Calculated properties

compound & symmetry & experimental value & method & average volume per atom [Å^3/atom] \\
\hline
Sc3RuGa2Al2Zn & Amm2 & - & vdW-DF & 19 \\
SnPbSi4Ge6 & C2 & - & rVV10 & 25 \\
Cs2PbF2Cl2 & I4/mmm & - & GGA-PBEsol & 29 \\
Tl4NiPtBr8 & I4/mmm & - & r²SCAN & 34 \\
Sc4GeO8 & C2/m & - & rigid-ion Morse (force field) & 13 \\
Y$_2$Ir$_6$Al$_3$B & P-6m2, hexagonal & - & GGA-PBEsol & 16 \\
ZrNbSb & Pnma, orthorhombic & - & GGA-PBEsol & 20 \\
IrRhZnIn & P-43m & - & MACE-MPA-0 (machine-learned potential) & 15 \\
WMo$_2$Ge$_6$ & Immm, orthorhombic & - & r²SCAN & 15 \\
HfZrGe$_2$O$_8$ & P-1, triclinic & - & SevenNet-l3i5 (machine-learned potential) & 11 \\
Ti$_2$MoCr$_3$ & P4/mmm, tetragonal & - & BEEF-vdW & 14 \\
CoAu5In4 & Cm & - & GGA-PBEsol & 20 \\
Al5GaS6 & Cm & - & PET-OMAD-S+D3(BJ) (machine-learned potential) & 20 \\
ThNp$_3$O$_4$Se$_4$ & I4mm, tetragonal & - & MACE-MPA-0 (machine-learned potential) & 18 \\
Ca$_5$Pd$_4$Ag & P4/mmm, tetragonal & - & MACE-MPA-0 (machine-learned potential) & 23 \\
Cs$_2$NaMnH$_6$ & P-3m1, trigonal & - & r²SCAN+rVV10 & 18 \\
Ca$_2$ZnCdAsP & Pm, monoclinic & - & GGA-PBEsol & 23 \\
ordered Hf$_{0.5}$Zr$_{1.5}$Ni$_3$ & Cm, monoclinic & - & r²SCAN & 15 \\
Ni$_4$AgS$_8$ & F-43m, cubic & - & PET-OMat-S (machine-learned potential) & 18 \\
Ag$_2$GeS$_3$ & Cc, monoclinic & Ag2GeS3 (Cmc21): volume = 22.06 Å³/atom (diffraction) & HSE & 22 \\
Rb$_4$HfTe$_4$ & I-42m, tetragonal & - & r²SCAN & 46 \\
Hf$_5$ZrO$_6$ & P-6, hexagonal & - & HSE & 12 \\
Ti$_4$Ru & R-3m, rhombohedral & - & PET-MAD-S 1.6 (machine-learned potential) & 16 \\
PbGe2F6 & C2/m & - & GGA-PBEsol & 17 \\